DFT results

Compound	Space group	System	Method	Atomic volume [Å³ per atom]	measured
CNNbTa	P3m1, No. 156	uniaxial strain ε = -0.5% along [1-100]	DFT-PBE	11.2	-
MnBi (manganese bismuth)	Cmcm, No. 63	-	revPBE	24.5	MnBi (P63/mmc): volume 24.50 Å³/atom (diffraction)
CoNi₃Si₈	P4/mmm, No. 123	-	DFT (LDA)	12.6	-
ordered W₀.₅Mo₀.₅S₂	P-6m2, No. 187	+2% equibiaxial strain in (0001)	PET-OMat-S+D3(BJ) (machine-learned potential)	18.1	-